We ran r2SCAN on a (11-20) slab of Fe<sub>7</sub>Co<sub>2</sub> (P-3m1, #164) and found that its surface energy γ is 2.60 J/m^2. When ScHf4Ir3Pt2Sn2Bi2Te (Cm) is calculated with Meep, on r2SCAN with the gap of HSE06, the WGP extinction ratio at 365 nm is 61.1 dB and the wire grid polarizer transmission (365 nm) is 57 %. We ran HISS on YCuSeS (P3m1, #156) and found that its calculated bandgap energy E<sub>g</sub> from HISS is 2.48 eV and its calculated HISS minimum direct gap minus fundamental gap is 0.80 eV. When Ba3Au4Ga4 (Immm) is calculated with r2SCAN, the crystallographic density D<sub>x</sub> is 8.65 g/cm³, the energy above the lowest-energy combination of other phases is 40 meV per atom, the crystal binding energy relative to isolated atoms is 3.47 eV per atom and the density of states at the Fermi level is 0.62 per eV per atom. When ZnTa2O6 (P42/nmc) is calculated with r2SCANh, the mean atomic volume is 11.9 Å3/atom. In the lab, ZnTa2O6 (Pbcn) shows a volume of 11.32 Å³/atom (diffraction). When La<sub>4</sub>InS<sub>3</sub> (Pm-3m, #221) is calculated with r2SCAN, the B<sub>0</sub> is 68 GPa. We ran r2SCAN+U on MgNiO2 (R-3m) (temperature: 300) (remark: without scattering by spins) and found that its largest principal value of the r2SCAN+U BTE lattice thermal conductivity tensor at 300 K is 26.82 W/(m·K), its average lattice thermal conductivity of the isotopically pure crystal at 300 K (BTE, r2SCAN+U) is 26.68 W/(m·K), its BTE-calculated LTC along the a axis at 300 K using r2SCAN+U is 26.82 W/(m·K), its lattice thermal conductivity along the b axis at 300 K (BTE, r2SCAN+U) is 26.82 W/(m·K) and its phonon thermal conductivity in the c direction at 300 K from the BTE with r2SCAN+U force constants is 21.83 W/(m·K). When CuGaGeSiAs<sub>4</sub> (I-4, #82) (temperature: 300) is calculated with Boltzmann equation in the hybrid HSE06, the directionally averaged HSE06 κ<sub>L</sub> at 300 K is 23.4 W/(m·K), the lowest principal lattice thermal conductivity (LTC) at 300 K from an HSE06 phonon BTE calculation is 21.86 W/(m·K), the HSE06 Boltzmann-transport lattice thermal conductivity anisotropy (highest/lowest direction) at 300 K is 1.11, the average phonon linewidth-to-frequency ratio at 300 K from the Boltzmann transport equation with HSE06 is 0.54 % and the ratio of coherences' conductivity κ<sub>C</sub> to total lattice thermal conductivity at 300 K (Boltzmann equation, HSE06) is 0.35 %. When Li2ZnSeS (P3m1) is calculated with r2SCAN, the magnetic moment per atom is 0.00 μB per atom. We ran HSE06 on LaScSiO (P4/nmm, #129) and found that its calculated smallest direct gap is 0.89 eV. We ran Boltzmann equation in r2SCAN on K<sub>2</sub>GaAlSn<sub>4</sub> (Cc, #9) (temperature: 300) and found that its lattice thermal conductivity (κ<sub>xx</sub> + κ<sub>yy</sub> + κ<sub>zz</sub>)/3 at 300 K (r2SCAN, BTE) is 0.86 W/(m·K), its worst-direction phonon thermal conductivity k<sub>ph</sub> at 300 K (Boltzmann transport, r2SCAN) is 0.75 W/(m·K), its ratio of largest to smallest principal lattice thermal conductivity at 300 K from the phonon Boltzmann equation at the r²SCAN level is 1.27, its average phonon linewidth-to-frequency ratio at 300 K from the Boltzmann transport equation with r2SCAN is 3.52 % and its fraction of the phonon thermal conductivity carried by interband tunneling at 300 K (r2SCAN BTE) is 16.30 %. We ran r2SCAN on Co<sub>4</sub>GeB (Pnma, #62) (remark: the magnetic order is undecided) and found that its largest site-resolved magnetic moment is 1.46 μB, its saturation magnetisation μ_0M_s is 0.00 T, its absolute DOS spin polarization at E<sub>F</sub> is 0.00 % and its energy gain of the FM state over the most stable alternative spin configuration is -2 meV per magnetic atom. When Cs<sub>4</sub>Cu<sub>2</sub>Cd<sub>5</sub>S<sub>8</sub> (C2, #5) (temperature: 300) is calculated with PET-MAD, anharmonic (SCPH), on a structure that the potential relaxed and DFT didn't, the σ^A (300 K, SCPH, MLIP, no zero-point motion) is 0.28. When Ca<sub>2</sub>SnC<sub>6</sub>O<sub>6</sub>N<sub>6</sub> (R-3, #148) is calculated with r2SCANh, the optical dielectric constant is 3.62, the min ω<sub>opt</sub>(Γ) is -69 cm-1 and the highest phonon frequency at Γ with the non-analytical term correction is 1616 cm-1. We ran rev-vdW-DF2 on TaSe<sub>2</sub> (R-3m, #166) and found that its crystallographic density D<sub>x</sub> is 8.42 g/cm³, its energy above the lowest-energy combination of other phases is 27 meV per atom and its density of states at the Fermi level is 0.56 per eV per atom. Experiment gives TaSe2 (R-3m) a density of 8.593 g/cm³ (CdCl2 type, powder, X-ray density). When Ba<sub>3</sub>Nd<sub>2</sub>F<sub>12</sub> (P-6, #174) is calculated with LDA, the mean atomic volume is 15.8 Å3/atom. When Cr<sub>2</sub>C (Pnnm, #58) is calculated with r2SCAN, the crystallographic density D<sub>x</sub> is 6.06 g/cm³, the energy above the lowest-energy combination of other phases is 13 meV per atom, the crystal binding energy relative to isolated atoms is 4.85 eV per atom and the density of states at the Fermi level is 0.30 per eV per atom. When Ni<sub>2</sub>PtO<sub>4</sub> (Cmmm, #65) is calculated with r2SCAN+U, the crystallographic density D<sub>x</sub> is 8.20 g/cm³ and the energy above the lowest-energy combination of other phases is 28 meV per atom. We ran r2SCAN on Ni<sub>5</sub>Te<sub>4</sub> (I4/m, #87) and found that its crystallographic density D<sub>x</sub> is 8.15 g/cm³, its energy above the lowest-energy combination of other phases is 57 meV per atom, its crystal binding energy relative to isolated atoms is 3.71 eV per atom and its density of states at the Fermi level is 0.71 per eV per atom. When TeSe<sub>2</sub> (P2/c, #13) is calculated with r2SCAN, the B<sub>0</sub> is 11 GPa. We ran r2SCAN on Pb<sub>3</sub>Sb<sub>4</sub>O<sub>9</sub> (R3, #146) and found that its modulus of rigidity is 10 GPa and its Young's modulus is 26 GPa. When cristobalite-type PON (I2<sub>1</sub>2<sub>1</sub>2<sub>1</sub>, #24) is calculated with r2SCAN, the formation enthalpy is -1.28 eV per atom. When PON (alloy, I-42d) is measured, the formation enthalpy is -371.7 kJ/mol, or -1.284 eV/atom (298 K, high-temperature solution calorimetry in sodium molybdate melt). When ZnBe<sub>3</sub>Se<sub>4</sub> (I-42m, #121) is calculated with r2SCAN with spin-orbit coupling, the coefficient of the k-linear term in the conduction-band-edge spin splitting calculated with r2SCAN is 0.00 eV Å, the Rashba contribution to the spin texture at the conduction band edge (r2SCAN) is 0.00 % and the valence-band-edge valley splitting calculated with r²SCAN is 0.000 meV. We ran r2SCAN on Ta<sub>9</sub>W (R-3m, #166) and found that its calculated E<sub>g</sub> is 0.00 eV.